First-principles data

Task: estimate the r2SCAN+rVV10 result for the (001) surface of CsLaRh4As4 (space group P4/mmm) (another cut).
Answer: surface energy 0.70 J m-2

Q: What does GGA-PBE give for Ba1 Pt1 (space group P-6m2)?
A: The net magnetization is 0.00 μB per atom.

Task: estimate the r²SCAN result for Ga2 La1 (space group P6/mmm).
Answer: cell volume per atom 23.9 Å³ per atom
As measured, it has a volume of 23.71 Å³/atom (diffraction).

Q: What does r2SCAN+rVV10 give for Cs2 F4 Sn1 (space group I4mm)?
A: The cell volume per atom is 24.1 Å³ per atom.